Formula  Symmetry  Method  Mean atomic volume [Å³ per atom]  experimental value
Na4CaPd  Cmcm, orthorhombic  r²SCAN  32.9  -
CuTa3O8  Pmma, orthorhombic  r2SCANh  12.1  -
wurtsalt ZnZrN2  P3m1, trigonal  r2SCANh  12.2  -
KTl5O3  P2/m  r²SCAN  24.1  -
Y3CN  Fddd, orthorhombic  r²SCAN  19.3  -
chalcopyrite-type LiPN2  -  HSE  9.2  volume = 9.31 Å³/atom (diffraction)
ZrPtPb  F-43m, cubic  r²SCAN  22.5  -
NaSbO2 (sodium metaantimonite)  Pca2_1, orthorhombic  r2SCAN+rVV10  16.6  -
Na5CuSb2  R-3m  r²SCAN  26.5  -
D019 Fe3Sn  P63/mmc  r²SCAN  14.2  volume = 13.98 Å³/atom (diffraction)
RbPtIr2O6  Cmmm  r²SCAN  12.3  -
Rh11VO18  P-3, trigonal  r2SCAN+U  10.5  -
CdI2-type hafnium(IV) sulfide  -  vdW-DF-cx  21.7  -
Bi2Ti2O7 (bismuth pyrotitanate)  I-42d, tetragonal  r²SCAN  12.8  -
PtSn3Se4S4  P-3m1, trigonal  r2SCAN+rVV10  23.6  -
Ba16CuZn3Ga4N16  Imm2, orthorhombic  optB86b-vdW  22.0  -